## LiSnNO [R3m, No. 160]
SevenNet-l3i5 (machine-learned potential) results
formation energy per atom: -0.9 eV per atom

## NiSnF6 [R-3], -1% uniaxial strain along [0001]
HSE06 results
lowest zone-center optical phonon frequency (negative if imaginary): 95.47 cm⁻¹

## Ta₂Ru₂PtCo₃ [C2/m, No. 12]
r²SCAN results
DOS near EF (about ±0.2 eV): 0.798 states/eV per atom

## MnPt5 [Cmmm]
r²SCAN results
lowest zone-center optical phonon frequency (negative if imaginary): 93.27 cm⁻¹

## 1T-PtS2 [P-3m1], +2.25% shear strain between [1-100] and [0001]
rev-vdW-DF2 results
strain energy per atom: 0.862 meV/atom
shear stress component: 0.647 GPa

## BaV2O6 [C2/m]
AM05 results
remark: doubtful: it relaxed to a cell whose proportions differ from the given one's by over 8%
average volume per atom: 16 Å³/atom

## SbF3 [Ama2], at 1.5 GPa
HSE06+D3 results
unit-cell parameter b: 7.235 Å
c-axis length: 4.829 Å
density: 4.820 g/cm^3
avg. NN distance rNN: 1.980 Å
shortest F nearest-neighbour distance: 1.978 Å
d_max from F to its first coordination shell: 1.984 Å
measured: SbF3 (Ama2): a = 7.26, b = 7.46, c = 4.95 Å (diffraction, on the paper's own axes); SbF3 (orthorhombic, Ama2) at ambient pressure: density 4.379 g/cm³ (294 K)

## Ba₂BeN₂ [I4/mmm, No. 139], -1.5% axial strain in the [100] direction
revTPSS results
average volume per atom: 20 Å³/atom

## Na2CN2 [C2/m]
RS-DDH results
calculated bandgap: 5.8 eV

## red zinc diphosphide, -2.25% strain along [001], no Poisson relaxation
HSE06 results
calculated direct gap Eg,dir: 2.139 eV
measured: unstrained ZnP2 (P43212): smallest direct gap 2.46 eV (at an unstated temperature)

## ordered Hg₀.₄Zn₀.₆S [R3m, No. 160]
HSE06 results
calculated bandgap: 1.6 eV

## AlB2As3 [I-4m2], at 2.5 GPa
r²SCAN results
remark: doubtful: two programs disagree under PBEsol
lattice thermal conductivity κL along c at 300 K: 70.00 W/(m K)

## Pb₂CdSn₂S₅ [R3̄m, No. 166], -0.75% isotropic strain within the (0001) plane
r²SCAN results
average volume per atom: 24 Å³/atom

## VCo [Pm3̄m, No. 221], constrained to the VRu lattice
HSE06 results
remark: without LO-TO splitting
ω_max(Γ): 242 cm⁻¹

## ordered Sc₀.₈In₀.₂N [Immm, No. 71]
rev-vdW-DF2 results
calculated direct gap Eg,dir: 0.777 eV

## PtAu2Cu [Cmmm]
HSE06 results
bulk modulus K: 169 GPa

## Sc₅C₃N [P6₃mc, No. 186], applied [0001]–[11̄00] shear of +3%
HSEsol results
calculated bandgap: 0.6 eV

## TaIrSi [F-43m]
DSH results
calculated bandgap: 1.3 eV

## Cu₂AgC₃N₃S₃ [Cm, No. 8]
PET-OMAD-S (machine-learned potential) results
bulk modulus K: 45 GPa

## Cd3HgTl4Cl4 [I-42m]
r²SCAN results
DOS near EF (about ±0.4 eV): 0.097 states/eV per atom
max. Γ phonon freq. (computed cell): 111.5 cm⁻¹
formation energy referenced to the P4/nmm phases of HgTlCl and CdTlCl: -2.812 meV/atom

## MgRh₅ [R32, No. 155]
r²SCAN results
remark: without LO-TO splitting
ω_max(Γ): 326 cm⁻¹

## TiCoCuAl [Pmmm]
LDA results
remark: doubtful: it includes the strain energy of another functional's geometry
formation energy per atom: -0.4 eV per atom

## Al₂CO (aluminium monoxycarbide) [R3̄m, No. 166]
PBEsol results
bulk modulus K: 194 GPa

## HfZrTi₂S₈ [P3m1, No. 156]
r2SCAN+D3(BJ) results
lattice parameter along the a axis: 3.538 Å
c-axis length: 23.07 Å
density: 4.130 g/cm^3
avg. NN distance rNN: 2.488 Å
shortest S nearest-neighbour distance: 2.448 Å
d_max from S to its first coordination shell: 2.535 Å

## IrAgCu2 [P4/mmm], at 2.5 GPa
HISS results
remark: without LO-TO splitting
ω_max(Γ): 226 cm⁻¹

## K2NiF4-type distrontium titanate
LDA+U results
orientationally averaged electronic relative permittivity εr,∞: 4.832
static refractive index n(0) averaged over directions: 2.198
Δn (ne − no): -0.039
measured: electronic permittivity 4.5 (powder, infrared reflectivity fit)

## Sr2Ca2Bi2S [I4/mmm]
PET-OMat-S (machine-learned potential) results
remark: without LO-TO splitting
ω_max(Γ): 373 cm⁻¹

## indium monoantimonide-I, +2.4% axial strain in the [110] direction
HISS+SOC results
calculated bandgap: 0.3 eV
measured: unstrained InSb (sphalerite, F-43m): band gap 0.18 eV (at Γ)

## Mg₂ZrGeN₄ [Pmn2₁, No. 31]
PBEsol results
arithmetic mean of the Voigt and Reuss shear moduli: 57.74 GPa
VRH-averaged elastic modulus E: 152.0 GPa
ν (Hill average): 0.317
polycrystalline longitudinal sound velocity: 7.035 km/s
vt (polycrystal): 3.645 km/s

## Heusler MnRu₂Sb
OFR2 results
DOS near EF (about ±0.2 eV): 0.648 states/eV per atom
average band velocity magnitude at EF: 2.866 10⁵ m/s
DOS spin polarization near EF: 93.82 %
largest single-site spin moment (m_max): 3.547 μB
measured: ordered moment 4.4 μB (for Mn, neutron diffraction)

## TaZr₂ [P6/mmm, No. 191]
SevenNet-0 (machine-learned potential) results
arithmetic mean of the Voigt and Reuss shear moduli: 15.37 GPa
VRH-averaged elastic modulus E: 44.10 GPa
C11: 142.2 GPa
C12: 96.02 GPa
C13: 93.05 GPa
C33: 156.0 GPa

## rock-salt ZrO [Fm-3m]
LDA results
DOS near EF (about ±0.4 eV): 0.485 states/eV per atom
max. Γ phonon freq. (computed cell): 427.9 cm⁻¹